VCu2TeS3 (Cm, #8); rVV10; calculated bandgap: 0.00 eV
Ag2MgSiSe4 (Pmn2_1, #31); PET-MAD-S 1.6 (machine-learned potential); formation energy: -0.62 eV atom⁻¹
ordered MgAs0.5P3.5 (P1, #1), -1% biaxial strain in the (001) plane; HSE06 (remark: without LO-TO splitting); ω_max(Γ): 499 cm^-1
Hf2N2O (C2/m, #12); PBEsol0; calculated bandgap: 3.50 eV
IrNaRbCsCl6 (F-43m, #216); PBEsol; bulk modulus B: 24 GPa
CsZnAs (C2/m); r²SCAN+D3(BJ); lowest q = 0 optical phonon frequency ν_opt (minus sign if imaginary): 35.87 cm^-1; average ε∞: 6.405; direction-averaged n(0): 2.531
HfRb2IBr5 (I4mm, #107), +2.25% shear strain between [110] and [001]; PBEsol; average ε∞: 3.669; direction-averaged n(0): 1.915
Si5C (I-4m2, #119), +2.25% biaxial strain in the (001) plane, other dimensions held; LDA; density of states within about 0.2 eV of the Fermi energy: 0.041 states/eV per atom
LaAg2As2 (P-3m1, #164); HSE06; C33: 105.1 GPa; C44: 18.73 GPa; ν (Hill average): 0.344; polycrystalline longitudinal sound velocity: 3.839 km/s; transverse acoustic velocity vT in polycrystalline form: 1.872 km/s; θD from elastic constants: 219.0 K
Bi3AgS6 (P-1, #2); optPBE-vdW (remark: without LO-TO splitting); ω_max(Γ): 310 cm^-1
AlSc2Y2N5 (R3m, #160), +1% uniaxial strain along [1-100]; PET-OMAD-S+D3(BJ) (machine-learned potential) (remark: without LO-TO splitting); ω_max(Γ): 660 cm^-1
ZnCu6Ge (P-6m2, #187); r²SCAN+SOC; average volume per atom: 12.1 Å³/atom
MgInTi4C2 (P-6m2, #187); PET-MAD-S 1.6 (machine-learned potential); G_VRH: 77.40 GPa; Young's modulus (Voigt–Reuss–Hill average): 187.8 GPa; C11: 237.3 GPa; C12: 51.52 GPa; C13: 50.46 GPa; C33: 203.7 GPa
bct In; GAM (remark: doubtful: the k-mesh, or the interpolation on it, may be too coarse); density of states within about 0.2 eV of the Fermi energy: 0.492 states/eV per atom
PtCaSiGe2 (I4mm, #107); MS2 (remark: doubtful: it includes the strain energy of another functional's geometry); formation energy: -0.55 eV atom⁻¹
Mg2CdTeSe2 (P21); mTASK; hole effective mass (harmonic mean over directions): 0.678 m_e
Zr2N (P-3m1, #164); BEEF-vdW; density of states within about 0.2 eV of the Fermi energy: 1.015 states/eV per atom; mean Fermi velocity ⟨vF⟩: 2.492 10⁵ m/s; orientationally averaged unscreened plasma frequency: 3.880 eV; ωp (basal plane): 3.755 eV; intraband plasma energy for polarisation parallel to the c axis: 4.120 eV; product of resistivity and electron mean free path, averaged over directions: 9.997 10⁻¹⁶ Ω m²
3R-InCuO2; LDA; lowest q = 0 optical phonon frequency ν_opt (minus sign if imaginary): 120.8 cm^-1
MgScRh (I4mm); r²SCAN (remark: doubtful); 300 K lattice-scattering resistivity in the basal plane: 30.41 μΩ·cm; phonon-limited resistivity along the c axis at 300 K: 20.57 μΩ·cm; electron-phonon mass enhancement parameter λ: 0.083; electron MFP at 300 K: 22.98 nm
ordered BaCaZn0.5Cd0.5S3 (Amm2, #38); LAK; calculated bandgap: 2.87 eV
In3Al3N5Sb (Cm); PET-OMAD-S (machine-learned potential); bulk modulus B: 118 GPa
TaWMo2N4 (Pmm2); PET-MAD-S 1.6 (machine-learned potential); G_VRH: 124.7 GPa; Young's modulus (Voigt–Reuss–Hill average): 325.1 GPa; ν (Hill average): 0.304; polycrystalline longitudinal sound velocity: 5.978 km/s; transverse acoustic velocity vT in polycrystalline form: 3.175 km/s; θD from elastic constants: 485.7 K
CsCl-type GaCo; HISS; average volume per atom: 11.2 Å³/atom [lab value: volume = 11.98 Å³/atom (diffraction)]
Rh3NbGe2 (P4/mmm, #123); PBEsol; average volume per atom: 14.3 Å³/atom